Calculated properties

Task: estimate the r2SCAN+rVV10 result for a sheet of ScGeBiTe4 (R3m) (1 layer).
Answer: cleaving energy 0.38 J/m²

Task: estimate the PET-OMat-S (machine-learned potential) result for zincblende AlP(110) surface (F4̄3m) (film thickness 5.8 Å).
Answer: specific surface energy 0.93 J/m²

Q: What does DFT (PBEsol) give for B1 CdO(110) surface (film thickness 8.3 Å)?
A: The work function is 4.89 eV.

Q: What does DFT (PBEsol) give for a two-dimensional crystal of Se₄TiW (remark: doubtful)?
A: The lattice parameter a is 3.322 Å.

Task: estimate the DFT (PBEsol) result for a neutral vacancy on the Ga sublattice (next to 2 As and 2 P) in As₂Ga₃InP₂ (Pmm2) (biaxial ε_∥ = +1% on (001) ≡ {001}_tet, 32 atoms/cell).
Answer: mean radial shift ⟨Δr⟩ of the defect's first neighbours (negative if inward) -0.177 Å and largest atomic shift in the host crystal 0.239 Å

Task: estimate the r2SCAN+SOC result for As₂MoNb (P3̄m1).
Answer: mean density of states in a window of roughly ±0.2 eV centred on E_F 0.435 states/eV per atom and average v_F 4.295 10⁵ m/s

Task: estimate the optB88-vdW result for Ti3VC2N2 (R3m).
Answer: mean density of states in a window of roughly ±0.4 eV centred on E_F 0.404 states/eV per atom

Task: estimate the r2SCAN meta-GGA result for the (0001) surface of hcp Cu (P63/mmc) (8.2 Å film).
Answer: theoretical band gap E_g 0.00 eV
Experiment gives bulk Cu (Fm-3m) a band gap of 0 eV (a metal, no gap).

Task: estimate the PBEsol+D3(BJ) result for a neutral vacancy on the O sublattice (site 1 of 3) in BaO₅Sr₄ (Immm) (vs. pure elements, 30 atoms/cell) (remark: doubtful: it includes the strain energy of another functional's geometry).
Answer: energy of formation 7.06 eV

Q: What does r2SCAN meta-GGA give for a P substitutional on Ge in C₂GeSi₃ (P2₁) (1/4 substitution)?
A: The mean density of states in a window of roughly ±0.4 eV centred on E_F is 0.171 states/eV per atom.

Task: estimate the MACE-MPA-0 (machine-learned potential) result for Ag₂Ga₂SrZr(100) surface (Imm2) (film thickness 6.4 Å).
Answer: specific surface energy 0.97 J/m²

Q: What does DFT (PBEsol) give for alpha-Ti(0001) surface (P6₃/mmc) (film thickness 11.5 Å)?
A: The specific surface energy is 2.15 J/m².
When Ti (P63/mmc) is measured, the mean surface energy is 1.7 J/m².